Relaxed structures from a DFT study of Cd on Pb's site in Pb2ZrTiO6 (R3m)

They can include metastable forms and reference structures, such as a clean host or a free molecule. Learned potentials proposed many of the starting structures, and made any amorphous part.

A periodic cell (CdO36Pb11Ti6Zr6, charge -1, net moment 1 μB), relaxed in HSE06:
60
Lattice="5.7339 -6.621 -4.7477 -2.867 8.2762 -4.7477 5.7339 6.621 4.7477" pbc="T T T"
O 4.23 2.449 -7.641
Ti 2.876 1.655 -6.236
O 2.878 3.325 -5.353
O 7.17 5.808 -5.353
O 5.695 -1.641 -5.324
O 4.31 0.839 -5.347
O 1.435 5.773 -5.329
O 4.318 5.806 -5.324
Pb 2.921 -1.699 -4.748
Pb 5.742 3.319 -4.733
Pb -0.029 3.353 -4.738
Pb 2.853 8.253 -4.735
Zr 5.733 0.013 -3.858
Zr 2.861 4.929 -3.862
Zr 8.595 4.993 -3.883
O 4.239 -0.92 -2.871
O 7.255 -0.879 -2.892
O 5.766 1.775 -2.886
O 1.301 4.131 -2.868
O 4.408 4.136 -2.874
O 7.081 4.129 -2.886
O 2.863 6.706 -2.904
O 8.61 6.745 -2.895
O 1.503 9.038 -2.883
O 4.207 9.046 -2.884
O 7.271 9.073 -2.892
Pb 5.708 -3.315 -2.427
Cd 2.967 1.675 -2.415
Pb 8.709 1.699 -2.438
Pb 0.026 6.645 -2.413
Pb 5.72 6.565 -2.414
Ti 8.586 -1.653 -1.499
Ti 2.882 -1.628 -1.48
Ti 0.046 3.317 -1.477
Ti 5.747 3.295 -1.476
Ti 2.876 8.291 -1.49
O 8.614 0.001 -0.6
O 7.173 2.511 -0.567
O 10.023 2.504 -0.577
O 5.736 4.981 -0.583
O 1.443 7.437 -0.584
O 4.287 7.442 -0.585
O 7.168 7.454 -0.603
O 2.862 9.911 -0.568
O 4.32 12.384 -0.584
O 2.878 -0.051 -0.537
O 1.379 2.507 -0.531
O 4.351 2.503 -0.541
Pb 0.023 0.044 0.008
Pb 2.92 5.015 0.003
Zr 2.884 1.676 0.848
Zr 8.599 1.635 0.869
Zr 5.806 6.652 0.885
O 4.244 5.758 1.835
O 2.891 3.419 1.855
O 8.63 3.38 1.853
O 7.224 5.661 1.886
O 5.643 8.394 1.873
O 4.345 10.718 1.855
Pb 5.755 3.398 2.313

A periodic cell (CdO36Pb11Ti6Zr6, charge -2), relaxed in HSE06:
60
Lattice="5.7339 -6.621 -4.7477 -2.867 8.2762 -4.7477 5.7339 6.621 4.7477" pbc="T T T"
O 4.23 2.486 -7.648
Ti 2.89 1.653 -6.264
O 4.358 0.877 -5.363
O 2.899 3.329 -5.382
O 7.181 5.818 -5.357
O 5.635 -1.646 -5.292
O 1.441 5.728 -5.282
O 4.328 5.804 -5.319
Pb 5.784 3.3 -4.727
Pb 2.848 8.162 -4.709
Zr 8.598 5.019 -3.889
Zr 5.665 0.019 -3.83
Zr 2.86 4.839 -3.841
O 7.241 -0.893 -2.912
O 5.888 1.781 -2.869
O 7.102 4.175 -2.867
O 2.867 6.649 -2.913
O 8.682 6.758 -2.903
O 1.473 8.981 -2.863
O 4.199 9.008 -2.869
O 7.284 9.044 -2.909
O 4.264 -1.01 -2.81
O 1.248 4.163 -2.839
O 4.462 4.164 -2.844
Cd 2.858 1.626 -2.683
Pb 5.831 -3.321 -2.465
Pb 8.677 1.71 -2.46
Pb 5.693 6.521 -2.411
Pb 0.05 6.669 -2.431
Ti 2.927 -1.679 -1.458
Ti 8.6 -1.661 -1.508
Ti 5.75 3.297 -1.451
Ti 2.865 8.289 -1.471
Ti 0.017 3.33 -1.449
O 8.595 -0.002 -0.623
O 5.773 4.988 -0.568
O 1.461 7.376 -0.572
O 4.284 7.402 -0.578
O 7.172 7.437 -0.646
O 4.353 12.264 -0.578
O 9.987 2.53 -0.545
O 7.222 2.563 -0.544
O 2.828 9.843 -0.505
O 2.841 -0.159 -0.444
O 1.304 2.513 -0.45
O 4.431 2.522 -0.448
Pb 0.091 0.099 -0.012
Pb 8.651 4.792 -0.021
Pb 2.928 5.103 0.001
Pb 5.658 10.031 0.011
Zr 2.917 1.686 0.795
Zr 8.598 1.59 0.879
Zr 5.879 6.698 0.9
O 4.272 5.723 1.814
O 8.618 3.326 1.871
O 2.858 3.393 1.879
O 7.162 5.546 1.934
O 5.557 8.381 1.923
O 4.316 10.708 1.873
Pb 5.784 3.502 2.236

A periodic cell (CdO36Pb11Ti6Zr6, charge +1, net moment 1 μB), relaxed in HSE06:
60
Lattice="5.7339 -6.621 -4.7477 -2.867 8.2762 -4.7477 5.7339 6.621 4.7477" pbc="T T T"
Pb 2.919 1.752 -9.403
O 3.051 0.147 -7.725
O 4.11 2.647 -7.659
Ti 2.872 1.672 -6.222
O 4.35 0.973 -5.349
O 2.684 3.311 -5.333
O 4.392 5.692 -5.267
O 1.448 5.983 -5.328
O 7.247 5.974 -5.332
O 5.582 -1.718 -5.238
Pb 2.853 -1.606 -4.785
Pb 0.019 3.29 -4.764
Pb 5.744 3.309 -4.779
Zr 5.699 0.037 -3.854
Zr 2.867 4.938 -3.856
Zr 8.623 4.934 -3.885
O 3.119 -3.169 -2.933
O 3.99 -0.447 -2.854
O 0.475 1.733 -2.93
O 5.983 1.782 -2.9
O 4.159 3.757 -2.879
O 1.215 4.317 -2.865
O 6.965 4.291 -2.91
O 3.012 6.682 -2.855
O 1.418 8.902 -2.896
O 7.175 8.912 -2.905
O 4.176 9.18 -2.86
O 7.13 -0.96 -2.844
Pb 5.772 -3.311 -2.458
Pb 8.587 1.619 -2.473
Pb 5.771 6.628 -2.472
Pb 0.095 6.705 -2.494
Cd 2.866 1.648 -2.361
Ti 2.818 -1.674 -1.497
Ti 8.597 -1.632 -1.468
Ti 5.736 3.285 -1.496
Ti 0.103 3.359 -1.487
Ti 2.881 8.291 -1.476
O 8.428 -0.003 -0.558
O 10.284 2.18 -0.581
O 4.425 2.292 -0.568
O 7.257 2.625 -0.577
O 1.578 2.69 -0.588
O 5.569 4.932 -0.611
O 1.496 7.349 -0.575
O 7.265 7.3 -0.626
O 2.708 9.918 -0.556
O 4.384 12.24 -0.606
O 2.46 -0.024 -0.538
O 4.34 7.587 -0.53
Pb 5.774 -0.027 -0.026
Pb 2.862 5.047 -0.031
Zr 2.912 1.716 0.84
Zr 8.587 1.669 0.865
Zr 5.762 6.629 0.873
O 7.109 5.484 1.825
O 2.999 3.43 1.879
O 4.154 5.926 1.873
O 4.276 10.507 1.893
Pb 5.708 3.386 2.279

A periodic cell (CdO36Pb11Ti6Zr6, charge +4), relaxed in HSE06:
60
Lattice="5.7339 -6.621 -4.7477 -2.867 8.2762 -4.7477 5.7339 6.621 4.7477" pbc="T T T"
O 4.094 2.567 -7.675
O 3.055 0.148 -7.635
Ti 2.913 1.591 -6.169
O 2.668 3.271 -5.328
O 1.498 5.939 -5.297
O 7.472 6.425 -5.261
O 4.289 0.89 -5.188
O 4.47 5.701 -5.176
O 5.605 -1.871 -5.149
Pb 0.13 3.234 -4.869
Pb 2.868 8.121 -4.841
Pb 5.803 3.235 -4.739
Pb 8.455 8.321 -4.555
Zr 2.866 4.894 -3.85
Zr 8.674 4.971 -3.886
Zr 5.727 -0.079 -3.842
O 0.18 1.823 -2.994
O 3.177 -3.252 -2.918
O 5.96 1.704 -2.85
O 6.991 4.311 -2.949
O 1.377 8.791 -2.874
O 7.117 8.863 -2.919
O 7.166 -1.022 -2.774
O 4.191 3.718 -2.846
O 1.205 4.239 -2.833
O 2.95 6.605 -2.803
O 4.133 9.128 -2.837
O 4.053 -0.498 -2.63
Pb 5.834 -3.453 -2.496
Cd 3.329 1.638 -2.519
Pb 8.575 1.584 -2.548
Pb 0.208 6.623 -2.479
Pb 5.736 6.584 -2.517
Ti 2.959 -1.92 -1.723
Ti -0.073 3.333 -1.606
Ti 8.501 -1.596 -1.506
Ti 5.741 3.274 -1.455
Ti 2.9 8.335 -1.494
O 1.754 1.011 -0.805
O 8.321 0.04 -0.578
O 10.358 1.946 -0.557
O 1.552 2.419 -0.57
O 7.325 2.722 -0.571
O 5.588 4.922 -0.61
O 7.229 7.298 -0.603
O 4.276 7.505 -0.551
O 4.464 12.382 -0.57
O 4.441 2.27 -0.49
O 1.483 7.284 -0.508
O 2.704 9.955 -0.536
Pb 8.481 5.011 -0.248
Pb 2.989 5.23 -0.18
Zr 8.486 1.583 0.814
Zr 5.783 6.675 0.898
Zr 2.989 1.773 0.996
O 7.173 5.524 1.828
O 4.145 5.882 1.81
O 3.051 3.37 2.103
O 4.204 10.576 2.08
Pb 5.716 3.595 2.296

A periodic cell (CdO36Pb11Ti6Zr6, charge +3, net moment 1 μB), relaxed in HSE06 with forces of up to 0.15 eV/Å left:
60
Lattice="5.7339 -6.621 -4.7477 -2.867 8.2762 -4.7477 5.7339 6.621 4.7477" pbc="T T T"
O 3.005 0.11 -7.616
O 4.247 2.582 -7.621
Ti 2.873 1.741 -6.202
O 4.397 0.944 -5.377
O 5.694 -1.604 -5.314
O 3.02 3.369 -5.286
O 1.382 5.923 -5.277
O 7.223 5.858 -5.308
O 4.402 5.913 -5.218
Pb 5.813 3.033 -5.069
Pb 2.934 -1.597 -4.744
Zr 2.841 5.182 -4.262
Zr 5.794 -0.031 -3.938
Zr 8.524 4.924 -3.833
O 4.147 -0.725 -2.927
O 5.478 1.914 -2.895
O -1.261 4.218 -2.89
O 4.255 9.054 -2.885
Pb 6.102 -3.483 -2.812
O 1.486 4.021 -2.814
O 6.944 4.166 -2.836
O 2.985 6.604 -2.755
O 1.545 9.111 -2.76
O 7.278 9.055 -2.771
O 7.193 -0.714 -2.727
O 2.716 3.609 -2.671
Pb 8.722 1.389 -2.562
Pb -0.29 6.51 -2.553
Cd 3.308 1.322 -2.358
Pb 5.792 6.709 -2.421
Pb 2.976 11.454 -2.443
Ti 2.845 8.142 -1.621
Ti 2.796 -1.682 -1.52
Ti 8.744 -1.664 -1.512
Ti 5.901 3.266 -1.458
Ti -0.1 3.212 -1.416
O 2.78 0.049 -0.559
O 4.279 2.606 -0.561
O 5.58 4.995 -0.62
O 4.385 7.594 -0.554
O 8.592 0.04 -0.542
O 7.124 2.44 -0.503
O 9.985 2.556 -0.478
O 7.273 7.451 -0.503
O 3.012 10 -0.548
O 4.303 12.492 -0.535
O 1.289 2.586 -0.407
O 1.509 7.618 -0.428
Pb 6.116 0.065 -0.256
Pb 5.391 9.824 -0.174
Pb 0.178 -0.075 -0.069
Pb 3.091 4.855 -0.091
Zr 3.007 1.609 0.796
Zr 8.708 1.66 0.937
Zr 5.813 6.673 0.882
O 8.534 3.439 1.923
O 2.814 3.458 1.896
O 7.225 5.77 1.907
O 4.174 5.865 1.874
O 5.64 8.404 1.945

A periodic cell (CdO36Pb11Ti6Zr6, charge +4), relaxed in HSE06 with forces of up to 0.15 eV/Å left:
60
Lattice="5.7339 -6.621 -4.7477 -2.867 8.2762 -4.7477 5.7339 6.621 4.7477" pbc="T T T"
O 4.201 2.626 -7.564
Pb 2.869 4.774 -7.233
Ti 2.912 1.64 -6.183
O 7.307 6.044 -5.383
O 5.492 -1.721 -5.282
O 2.702 3.296 -5.281
O 4.468 5.62 -5.265
O 4.372 0.975 -5.242
O 1.448 5.94 -5.247
Pb 2.938 -1.595 -4.877
Pb 5.723 3.24 -4.887
Zr 5.76 -0.107 -3.871
Zr 8.49 4.947 -3.861
Zr 2.872 4.9 -3.816
O 3.177 -3.077 -2.915
O 7.166 -1.255 -2.872
O 4.011 -0.471 -2.857
O 6.493 1.594 -2.933
O 4.168 3.638 -2.879
O 6.818 4.329 -2.947
O 3.145 6.716 -2.872
O 1.392 8.762 -2.941
O 3.924 9.771 -2.925
O 0.614 1.659 -2.77
O 1.166 4.305 -2.829
O 8.742 6.66 -2.82
O 7.103 9.004 -2.818
Pb 0.01 6.679 -2.535
Pb 5.816 6.71 -2.489
Cd 2.938 1.595 -2.442
Pb 8.583 1.726 -2.285
Pb 2.814 11.59 -2.265
Ti 0.159 3.271 -1.457
Ti 5.702 3.395 -1.526
Ti 2.807 8.194 -1.545
Ti 2.92 -1.708 -1.444
Ti 8.484 -1.605 -1.434
O 4.474 2.215 -0.659
O 10.122 2.252 -0.655
O 7.381 2.723 -0.713
O 2.503 10.017 -0.715
O 2.626 -0.039 -0.573
O 5.471 4.937 -0.613
O 1.549 7.257 -0.622
O 4.392 7.72 -0.636
O 4.391 12.135 -0.57
O 8.324 0.018 -0.517
O 7.265 7.297 -0.518
O 1.51 2.748 -0.391
Pb 5.697 0.053 -0.145
Pb 2.905 4.99 -0.086
Pb 5.715 9.931 -0.115
Zr 2.937 1.603 0.808
Zr 8.619 1.781 0.898
Zr 5.736 6.721 0.876
O 3.594 3.443 1.791
O 3.957 10.1 1.764
O 6.63 5.176 1.902
O 3.889 6.567 1.853
Pb 5.743 6.611 4.67

A periodic cell (CdO36Pb11Ti6Zr6, charge +2), relaxed in DD-RSH-CAM with forces of up to 0.12 eV/Å left:
60
Lattice="5.7339 -6.621 -4.7477 -2.867 8.2762 -4.7477 5.7339 6.621 4.7477" pbc="T T T"
O 4.234 2.562 -7.658
Ti 2.871 1.74 -6.222
O 4.365 0.959 -5.364
O 2.956 3.383 -5.39
O 5.631 -1.601 -5.283
O 7.189 5.83 -5.311
O 1.35 5.906 -5.262
O 4.351 5.864 -5.238
Pb 5.879 3.029 -5.031
Pb -2.694 8.205 -4.794
Pb 2.947 -1.571 -4.727
Zr 2.787 5.12 -4.174
Zr 5.795 -0.017 -3.888
Zr 8.53 4.924 -3.844
O 4.105 -0.646 -2.915
O 5.518 1.913 -2.882
O -1.258 4.211 -2.909
O 8.737 6.717 -2.882
O 4.267 9.103 -2.883
O 1.423 4.08 -2.831
O 6.966 4.154 -2.842
O 2.986 6.684 -2.808
O 7.267 9.015 -2.817
O 1.541 9.11 -2.759
Pb 6.119 -3.463 -2.716
O 7.167 -0.768 -2.733
O 2.781 3.653 -2.646
Pb 8.777 1.382 -2.495
Pb -0.256 6.497 -2.477
Cd 3.251 1.449 -2.38
Pb 5.807 6.737 -2.4
Pb 3.014 11.481 -2.411
Ti 2.871 8.185 -1.58
Ti 8.705 -1.694 -1.519
Ti 2.825 -1.647 -1.516
Ti 5.92 3.255 -1.452
Ti -0.028 3.249 -1.44
O 5.571 4.983 -0.652
O 2.768 0.064 -0.59
O 4.369 7.572 -0.57
O 2.972 9.981 -0.552
O 4.295 12.493 -0.578
O 8.559 0.019 -0.54
O 7.154 2.468 -0.501
O 10.037 2.504 -0.533
O 1.344 2.624 -0.451
O 4.302 2.599 -0.547
O 7.243 7.458 -0.527
O 1.479 7.612 -0.452
Pb 6.12 0.003 -0.154
Pb 3.049 4.75 -0.22
Pb 5.502 9.817 -0.08
Zr 3.017 1.59 0.809
Zr 8.724 1.694 0.923
Zr 5.768 6.623 0.876
O 2.8 3.429 1.898
O 8.599 3.467 1.889
O 7.203 5.735 1.872
O 4.166 5.851 1.91
O 5.639 8.385 1.903

A periodic cell (CdO36Pb11Ti6Zr6), relaxed in DD-RSH-CAM with forces of up to 0.15 eV/Å left:
60
Lattice="5.7339 -6.621 -4.7477 -2.867 8.2762 -4.7477 5.7339 6.621 4.7477" pbc="T T T"
O 4.198 2.477 -7.66
Pb 2.841 4.925 -7.135
Ti 2.857 1.654 -6.255
O 2.832 3.323 -5.373
O 1.445 5.843 -5.36
O 7.177 5.824 -5.363
O 5.685 -1.66 -5.324
O 4.295 0.887 -5.341
O 4.342 5.757 -5.301
Pb 2.931 -1.601 -4.736
Pb 5.646 3.296 -4.731
Pb 2.891 8.245 -4.713
Zr 5.796 -0.011 -3.875
Zr 2.81 4.923 -3.855
Zr 8.537 4.982 -3.863
O 7.236 -0.92 -2.861
O 4.138 -0.671 -2.908
O 5.72 1.735 -2.863
O 4.196 3.858 -2.883
O 6.974 4.145 -2.906
O 1.226 4.172 -2.905
O 2.899 6.683 -2.887
O 8.608 6.735 -2.891
O 1.509 9.009 -2.881
O 7.237 9.047 -2.891
O 4.227 9.065 -2.898
Pb 8.744 1.669 -2.4
Pb -0.025 6.61 -2.406
Pb 5.686 6.703 -2.395
Cd 3.348 1.571 -2.297
Ti 2.844 -1.634 -1.488
Ti 8.574 -1.645 -1.486
Ti 0.087 3.291 -1.504
Ti 5.796 3.321 -1.47
Ti 2.841 8.304 -1.493
O 2.863 0.008 -0.59
O 8.589 -0.006 -0.586
O 10.097 2.433 -0.594
O 1.492 2.521 -0.641
O 7.216 2.56 -0.589
O 5.663 4.981 -0.612
O 1.44 7.44 -0.582
O 7.184 7.44 -0.589
O 4.296 7.499 -0.597
O 2.842 9.93 -0.592
O 4.324 12.419 -0.579
O 4.409 2.466 -0.5
Pb 0.013 0.037 -0.007
Pb 2.952 4.947 0.004
Pb 5.622 9.955 0.005
Zr 2.886 1.654 0.862
Zr 8.613 1.689 0.878
Zr 5.772 6.644 0.883
O 8.699 3.451 1.839
O 4.217 5.777 1.839
O 5.687 8.4 1.841
O 4.279 10.684 1.848
O 2.914 3.408 1.851
O 7.215 5.701 1.866
Pb 5.676 3.378 2.343

A periodic cell (CdO36Pb11Ti6Zr6, charge -1, net moment 1 μB), relaxed in DD-RSH-CAM with forces of up to 0.16 eV/Å left:
60
Lattice="5.7339 -6.621 -4.7477 -2.867 8.2762 -4.7477 5.7339 6.621 4.7477" pbc="T T T"
O 4.236 2.445 -7.648
Ti 2.874 1.657 -6.239
O 4.301 0.834 -5.353
O 2.884 3.321 -5.358
O 7.167 5.799 -5.362
O 5.702 -1.641 -5.331
O 1.427 5.763 -5.334
O 4.315 5.811 -5.336
Pb 5.767 -6.57 -4.718
Pb 2.923 -1.704 -4.726
Pb 5.736 3.312 -4.713
Pb 2.841 8.258 -4.716
Zr 5.737 0.014 -3.854
Zr 2.858 4.928 -3.855
Zr 8.591 4.995 -3.874
O 4.245 -0.926 -2.878
O 7.264 -0.871 -2.903
O 5.748 1.774 -2.889
O 1.303 4.123 -2.873
O 4.41 4.137 -2.882
O 7.081 4.116 -2.897
O 2.852 6.704 -2.91
O 8.598 6.746 -2.902
O 1.509 9.048 -2.892
O 4.21 9.032 -2.894
O 7.274 9.078 -2.9
Pb 5.713 -3.315 -2.401
Cd 2.979 1.672 -2.408
Pb 8.704 1.698 -2.417
Pb 5.718 6.576 -2.384
Pb 0.017 6.653 -2.392
Ti 8.588 -1.652 -1.501
Ti 2.881 -1.628 -1.478
Ti 0.049 3.313 -1.473
Ti 5.747 3.297 -1.471
Ti 2.873 8.293 -1.49
O 8.623 -0.002 -0.605
O 7.175 2.506 -0.578
O 10.02 2.513 -0.585
O 5.747 4.982 -0.593
O 1.439 7.446 -0.591
O 4.278 7.437 -0.592
O 7.164 7.46 -0.609
O 2.872 9.919 -0.583
O 4.314 12.392 -0.595
O 2.889 -0.052 -0.546
O 1.377 2.503 -0.533
O 4.347 2.511 -0.547
Pb 2.935 5.011 0.024
Pb 5.696 9.972 0.032
Zr 2.886 1.675 0.847
Zr 8.594 1.634 0.874
Zr 5.813 6.654 0.893
O 2.886 3.417 1.849
O 8.619 3.381 1.844
O 4.252 5.753 1.828
O 4.349 10.725 1.843
O 7.237 5.673 1.88
O 5.641 8.393 1.872
Pb 5.75 3.391 2.321

A periodic cell (CdO36Pb11Ti6Zr6, charge -2), relaxed in DD-RSH-CAM with forces of up to 0.12 eV/Å left:
60
Lattice="5.7339 -6.621 -4.7477 -2.867 8.2762 -4.7477 5.7339 6.621 4.7477" pbc="T T T"
O 4.243 2.473 -7.66
Ti 2.886 1.646 -6.267
O 4.345 0.863 -5.368
O 2.903 3.317 -5.385
O 7.178 5.815 -5.364
O 5.646 -1.645 -5.293
O 1.435 5.717 -5.293
O 4.327 5.8 -5.339
Pb 5.785 3.298 -4.699
Pb 2.847 8.166 -4.689
Zr 8.598 5.019 -3.888
Zr 5.67 0.015 -3.824
Zr 2.854 4.838 -3.837
O 7.247 -0.882 -2.919
O 5.864 1.779 -2.87
O 4.459 4.161 -2.856
O 7.106 4.157 -2.888
O 2.864 6.644 -2.93
O 8.659 6.754 -2.907
O 1.486 8.988 -2.878
O 4.204 8.998 -2.879
O 7.288 9.051 -2.916
O 4.262 -1.006 -2.815
O 1.255 4.154 -2.842
Cd 2.856 1.627 -2.675
Pb 5.823 -3.335 -2.436
Pb 8.677 1.709 -2.436
Pb 5.688 6.518 -2.382
Pb 0.046 6.666 -2.404
Ti 2.93 -1.671 -1.455
Ti 8.6 -1.663 -1.51
Ti 5.744 3.298 -1.453
Ti 2.871 8.296 -1.476
Ti 0.023 3.332 -1.445
O 7.167 7.441 -0.652
O 8.6 -0.008 -0.622
O 9.985 2.535 -0.56
O 7.209 2.553 -0.554
O 5.775 4.984 -0.574
O 1.455 7.393 -0.584
O 4.279 7.398 -0.586
O 4.347 12.288 -0.582
O 2.864 -0.159 -0.451
O 4.428 2.53 -0.452
O 2.847 9.844 -0.518
O 1.3 2.511 -0.45
Pb 0.095 0.096 0.014
Pb 8.652 4.789 0.008
Pb 2.929 5.104 0.019
Pb 5.649 10.033 0.035
Zr 2.925 1.692 0.802
Zr 8.599 1.59 0.881
Zr 5.879 6.705 0.908
O 4.277 5.725 1.809
O 8.605 3.326 1.859
O 2.863 3.398 1.861
O 7.164 5.551 1.926
O 5.556 8.391 1.916
O 4.32 10.72 1.861
Pb 5.794 3.514 2.262

A periodic cell (CdO36Pb11Ti6Zr6, charge +4), relaxed in DD-RSH-CAM with forces of up to 0.21 eV/Å left:
60
Lattice="5.7339 -6.621 -4.7477 -2.867 8.2762 -4.7477 5.7339 6.621 4.7477" pbc="T T T"
O 3.021 0.166 -7.657
O 4.08 2.561 -7.672
Pb 2.965 4.804 -7.201
Ti 2.938 1.578 -6.186
O 2.697 3.256 -5.331
O 1.477 5.875 -5.333
O 7.469 6.451 -5.278
O 5.66 -1.863 -5.179
O 4.283 0.865 -5.208
O 4.422 5.756 -5.206
Pb 0.152 3.236 -4.836
Pb 2.881 8.084 -4.784
Pb 5.842 3.229 -4.701
Pb 8.431 8.337 -4.554
Zr 5.712 -0.091 -3.853
Zr 8.715 4.973 -3.872
Zr 2.879 4.869 -3.847
O 7.04 4.293 -2.959
O 3.122 -3.258 -2.932
O 5.898 1.703 -2.861
O 7.118 8.88 -2.937
O 4.127 9.079 -2.85
O 7.196 -0.967 -2.796
O 4.228 3.761 -2.834
O 1.239 4.18 -2.844
O 2.868 6.608 -2.845
O 1.377 8.839 -2.849
O 4.051 -0.55 -2.657
Cd 3.379 1.617 -2.452
Pb 8.572 1.592 -2.503
Pb 0.267 6.636 -2.462
Pb 5.769 6.58 -2.487
Ti 2.963 -1.939 -1.732
Ti -0.054 3.332 -1.603
Ti 8.481 -1.584 -1.522
Ti 2.905 8.361 -1.487
Ti 5.727 3.272 -1.443
O 1.728 0.999 -0.769
O 8.336 0.053 -0.588
O 10.358 1.958 -0.565
O 1.541 2.394 -0.571
O 7.301 2.683 -0.587
O 5.641 4.919 -0.619
O 7.227 7.305 -0.618
O 4.267 7.459 -0.577
O 4.449 12.406 -0.601
O 4.418 2.315 -0.483
O 1.477 7.3 -0.52
O 2.751 9.935 -0.523
Pb 8.427 4.999 -0.223
Pb 2.981 5.262 -0.157
Zr 8.472 1.576 0.821
Zr 5.779 6.687 0.886
Zr 2.975 1.792 1.01
O 7.169 5.525 1.807
O 4.164 5.868 1.802
O 5.873 8.433 1.759
O 2.998 3.393 2.103
O 4.251 10.594 2.064
Pb 5.699 3.665 2.327

A periodic cell (CdO36Pb11Ti6Zr6, charge +3, net moment 1 μB), relaxed in DD-RSH-CAM with forces of up to 0.13 eV/Å left:
60
Lattice="5.7339 -6.621 -4.7477 -2.867 8.2762 -4.7477 5.7339 6.621 4.7477" pbc="T T T"
O 3.008 0.108 -7.625
O 4.254 2.587 -7.629
Ti 2.862 1.747 -6.203
O 4.379 0.953 -5.368
O 5.667 -1.613 -5.319
O 3.004 3.372 -5.316
O 1.355 5.911 -5.278
O 4.375 5.91 -5.259
O 7.202 5.85 -5.306
Pb 5.812 2.997 -5.045
Pb -2.682 8.198 -4.799
Pb 2.932 -1.597 -4.723
Zr 2.823 5.188 -4.278
Zr 5.802 -0.052 -3.936
Zr 8.501 4.923 -3.831
O 4.155 -0.715 -2.929
O 5.505 1.905 -2.893
O 4.271 9.057 -2.885
Pb 6.125 -3.49 -2.816
O 7.225 -0.723 -2.774
O 1.492 4.039 -2.803
O 6.959 4.151 -2.811
O 2.979 6.639 -2.789
O 1.572 9.122 -2.771
O 7.295 9.057 -2.788
O 2.703 3.614 -2.703
Pb 8.714 1.374 -2.532
Pb -0.307 6.5 -2.528
Pb 5.785 6.722 -2.378
Pb 2.975 11.47 -2.406
Cd 3.338 1.327 -2.343
Ti 2.846 8.147 -1.622
Ti 2.803 -1.669 -1.523
Ti 8.728 -1.667 -1.509
Ti -0.098 3.21 -1.417
Ti 5.915 3.261 -1.442
O 2.783 0.045 -0.558
O 4.285 2.596 -0.574
O 5.598 4.979 -0.612
O 4.371 7.576 -0.561
O 4.294 12.505 -0.56
O 8.579 0.034 -0.549
O 7.124 2.424 -0.492
O 9.987 2.541 -0.492
O 7.25 7.462 -0.523
O 1.488 7.618 -0.461
O 3.011 10.004 -0.548
O 1.279 2.589 -0.408
Pb 6.128 0.074 -0.204
Pb 5.372 9.821 -0.159
Pb 3.112 4.85 -0.072
Zr 3.025 1.594 0.8
Zr 8.719 1.677 0.948
Zr 5.811 6.677 0.894
O 4.461 10.84 1.847
O 2.826 3.455 1.884
O 8.536 3.455 1.909
O 7.251 5.807 1.898
O 4.186 5.857 1.891
O 5.629 8.413 1.933

A periodic cell (CdO36Pb11Ti6Zr6, charge +4), relaxed in DD-RSH-CAM with forces of up to 0.10 eV/Å left:
60
Lattice="5.7339 -6.621 -4.7477 -2.867 8.2762 -4.7477 5.7339 6.621 4.7477" pbc="T T T"
O 4.129 2.58 -7.579
Ti 2.921 1.665 -6.217
O 5.553 -1.722 -5.36
O 1.645 6.442 -5.378
O 4.318 1.003 -5.29
O 2.599 3.334 -5.282
O 4.391 5.473 -5.306
O 7.135 6.009 -5.327
Pb 5.912 3.178 -4.855
Pb 2.896 -1.432 -4.806
Pb 2.842 8.209 -4.65
Zr 5.813 -0.066 -3.937
Zr 8.504 5.002 -3.877
Zr 2.975 4.759 -3.778
O 4.083 -0.424 -2.967
O 6.599 1.632 -3.023
O 3.094 6.696 -3.038
O 1.424 8.81 -2.995
O 4.047 9.231 -2.972
O 7.092 -1.242 -2.939
O 0.396 1.828 -2.891
O 1.172 4.336 -2.898
O 6.841 4.294 -2.897
O 7.07 8.92 -2.92
O 3.028 -3.149 -2.775
O 8.648 6.66 -2.792
O 4.173 3.556 -2.715
Pb 0.123 6.597 -2.557
Pb 5.841 6.837 -2.521
Pb 5.611 -3.275 -2.398
Cd 3.105 1.537 -2.322
Pb 8.649 1.72 -2.293
Ti 8.406 -1.775 -1.463
Ti 2.729 -1.532 -1.475
Ti 0.156 3.271 -1.495
Ti 5.855 3.36 -1.492
Ti 2.892 8.276 -1.507
O 10.139 2.161 -0.656
O 7.478 2.694 -0.701
O 1.527 7.252 -0.726
O 2.587 9.917 -0.663
O 7.846 -0.104 -0.575
O 2.557 0.099 -0.587
O 4.828 1.816 -0.614
O 1.597 2.721 -0.557
O 7.213 7.342 -0.552
O 4.376 7.638 -0.615
O 5.56 4.735 -0.414
O 4.424 12.37 -0.445
Pb 11.414 0.001 -0.054
Pb 5.731 9.925 -0.067
Pb 2.86 4.985 -0.038
Zr 2.797 1.606 0.885
Zr 8.568 1.799 0.93
Zr 5.781 6.764 0.907
O 3.181 3.448 1.812
O 3.925 10.173 1.798
O 7.095 5.656 1.946
O 3.927 6.519 1.959
Pb 5.653 3.311 2.254
